formula & symmetry & case & method & remark & result & experimental value \\
\hline
AlHS$_{2}$ & R3m & - & PET-OMAD-S (machine-learned potential) & - & volume per atom 16.2 A^3/atom & - \\
O$_{2}$PSeTi$_{4}$ & P-6m2 & - & PBEsol & - & lowest Γ-point phonon frequency excluding acoustic modes (imaginary reported as negative) 130.3 cm^-1 & - \\
CsHKP & P3m1 & - & r2SCAN & - & lowest Γ-point phonon frequency excluding acoustic modes (imaginary reported as negative) 67.45 cm^-1 & - \\
BeS$_{4}$Zn$_{3}$ & P-43m & - & r2SCAN & - & E$_{f}$ -1.04 eV/atom & - \\
Au$_{5}$Zn & P2/m & - & BEEF-vdW & - & electronic DOS in a window of about ±0.4 eV centered on the Fermi energy 0.290 states/eV per atom & - \\
O$_{3}$RhSr & Imma & - & PBEsol & - & volume per atom 11.9 A^3/atom & - \\
hexagonal La2O3 & P-3m1 & +0.75% uniaxial strain along [1-100] & LDA & - & volume per atom 15.6 A^3/atom & unstrained La2O3 (Ia-3): volume = 18.62 Å³/atom (diffraction) \\
Al$_{4}$CuRh$_{2}$ & P4/mmm & - & PET-MAD-S 1.6 (machine-learned potential) & - & E$_{f}$ -0.71 eV/atom & - \\
CNSn$_{2}$Zr$_{4}$ & P-3m1 & - & r2SCAN+SOC & - & calculated electronic band gap 0.00 eV & - \\
Ru2CoAl3 & P4/mmm & - & LDA & - & volume per atom 12.3 A^3/atom & - \\
CsRb2InCl4 & P2/m & - & r2SCAN+rVV10 & doubtful & hole conductivity effective mass (directional harmonic mean) 2.234 m_0 & - \\
BaPdZn$_{2}$ & R-3m & biaxially strained by +3.6% in the (0001) plane & optB88-vdW & without LO-TO splitting & highest-frequency Γ mode without LO–TO splitting 169 cm^-1 & - \\
CdPd2Cu & Fm-3m & - & LDA & - & volume per atom 14.3 A^3/atom & - \\
Pt$_{2}$S$_{2}$Te$_{4}$Zr & P3m1 & - & rVV10 & - & E$_{f}$ -0.49 eV/atom & - \\
Ag$_{2}$CuPt & Cmmm & - & HSE06 & - & K$_{0}$ 133 GPa & - \\
Ir$_{3}$Ru & P4/mmm & - & HSE06 & - & E$_{f}$ -0.01 eV/atom & - \\
Al$_{2}$S$_{2}$Se & Imm2 & - & r2SCAN & - & volume per atom 22.8 A^3/atom & - \\
AgK$_{2}$O$_{2}$Rb & I4/mmm & - & PBEsol+D3 & doubtful: it includes the strain energy of another functional's geometry & E$_{f}$ -1.05 eV/atom & - \\
LiSe$_{3}$V & Cm & - & optB88-vdW & - & calculated electronic band gap 0.57 eV & - \\
PbSnSSe & P21/m & - & PBEsol & - & VRH shear modulus G 31.07 GPa; VRH-averaged elastic modulus E 78.68 GPa; Poisson's ratio ν$_{H}$ in the Hill approximation 0.266; v$_{L}$ (polycrystal) 3.734 km/s; transverse elastic wave velocity in the polycrystal 2.107 km/s; Debye temperature from elastic constants 235.8 K & - \\
BaLi2AlS4 & I222 & on the lattice of BaAg2AlS4 & r2SCAN & - & electronic DOS in a window of about ±0.2 eV centered on the Fermi energy 0.987 states/eV per atom & - \\
Al$_{4}$As$_{4}$InSb & R3m & - & LDA & - & volume per atom 24.5 A^3/atom & - \\
Lu2C3N6 & R32 & - & PET-MAD-S 1.6 (machine-learned potential) & - & volume per atom 15.3 A^3/atom & volume = 15.16 Å³/atom (293 K, diffraction) \\
Fe2Se3 & R-3c & - & r2SCAN & - & ρ$_{calc}$ 7.155 g/cc; mean nearest-neighbour (NN) spacing 2.371 Å; lattice parameter a 6.163 Å; lattice parameter c 14.76 Å; mean distance d$_{avg}$ of the 6 nearest atoms from the Fe site 2.379 Å & - \\
F$_{6}$PbSr & R-3 & - & PBEsol & - & VRH shear modulus G 7.83 GPa; VRH-averaged elastic modulus E 15.26 GPa; elastic stiffness coefficient c$_{11}$ 14.95 GPa; elastic stiffness coefficient c$_{12}$ -7.17 GPa; elastic stiffness coefficient c$_{13}$ 4.36 GPa & - \\
CuNiTi & Cmcm & - & EAM (force field) & doubtful: it relaxed to a cell whose proportions differ from the given one's by over 8%; without LO-TO splitting & highest-frequency Γ mode without LO–TO splitting 309 cm^-1 & - \\
GeIr$_{6}$Si & I-42m & +0.75% uniaxial strain parallel to [001] & r2SCAN+SOC & - & calculated electronic band gap 0.00 eV & - \\
PtSe$_{4}$Ti & P-3m1 & - & rVV10 & - & K$_{0}$ 45 GPa & - \\
cubic perovskite Cl$_{3}$CsMg & Pm-3m & - & rSCAN & - & hole conductivity effective mass (directional harmonic mean) 1.324 m_0 & - \\
HfS$_{6}$Sn$_{2}$ & P-31m & - & HSE06+D3(BJ) & - & calculated electronic band gap 1.39 eV & - \\
Ag$_{2}$AlBS$_{4}$ & I-4 & biaxially strained by +1.5% in the (001) plane & PBEsol0 & - & calculated direct gap E$_{g}$,dir 3.936 eV & - \\
Cd$_{4}$Hg$_{2}$S$_{3}$Se$_{2}$Te & Cm & - & PBEsol & without LO-TO splitting & highest-frequency Γ mode without LO–TO splitting 280 cm^-1 & - \\